At the DFT-PBEsol level, Mg₃Cu₄Ga (I4/mmm) shows a density of states within about 0.2 eV of the Fermi level of 0.222 states/eV per atom. According to DFT-HSE06, CdMg₄SeTe₄ (Imm2) has a calculated band gap of 2.65 eV. According to rev-vdW-DF2, Zr₃VS₂Se₆ (P3m1) has a magnetic moment of 0.09 μB/atom. According to HSEsol, MnPdSb₄ (P2/m) (spins parallel) has a magnetic moment of 0.41 μB/atom. According to DFT-PBEsol, Ag2In2GaSn3 (C222) (+2% biaxial strain in the (100) plane) (remark: doubtful: the k-mesh, or the interpolation on it, may be too coarse) has an energy relative to the unstrained cell of 1.529 meV/atom and a mean in-plane stress, positive in tension of 0.544 GPa. According to DFT-HSE06, In₂Si₂S₅O (Cm) has a volume of 20.3 Å³/atom. At the DFT-PBEsol level, Mg₄Zn₃O₇ (R3̄m) (at 2 GPa) shows a hole mass (harmonic mean over directions) of 1.187 m_e. As measured, IrSn4 (I41/acd) has a band gap of 0 eV (a metal, no gap). At the DFT-HSE06 level, IrSn₄ (Ccce) shows a calculated band gap of 0.00 eV. At the HSE06@PBE level, LaSn₂BiO₆ (R3̄) (+1.5% uniaxial strain along [11-20]) (remark: doubtful: the k-points may have missed a band edge, or a crossing of bands) shows a calculated band gap of 2.19 eV. At the DFT-HSE06 level, La3Cu4Sn4 (I-43m) (remark: doubtful: it includes the strain energy of another functional's geometry) shows a formation energy of -0.46 eV/atom. At the SevenNet-l3i5 (machine-learned potential) level, TiRuNi₃Al₃ (Amm2) shows a formation energy of -0.68 eV/atom. At the r2SCAN+rVV10 level, In2Ga3Al3Sb8 (P3m1) (remark: doubtful: it includes the strain energy of another functional's geometry) shows a formation energy of -0.18 eV/atom. According to SevenNet-0 (machine-learned potential), In₇P₅Sb₂ (R3m) has a formation energy of -0.15 eV/atom. According to HSE06+D3(BJ), C₁₀H₆N₄O₄ (Fmmm) (at 1 GPa) (remark: without LO-TO splitting) has a highest zone-center phonon of 3247 cm-1. At the CHGNet 0.3.0 (machine-learned potential) level, Ca₂CoCuO₄ (Immm) (Immm order with 100% unlike pairs) shows a highest zone-centre vibration of the computed cell of 542.7 cm⁻¹ and an energy relative to the Cmmm order of -5.547 meV/atom. At the DD-PBE0 level, Cs2PdHgBr6 (I4/mmm) shows a calculated band gap of 2.50 eV.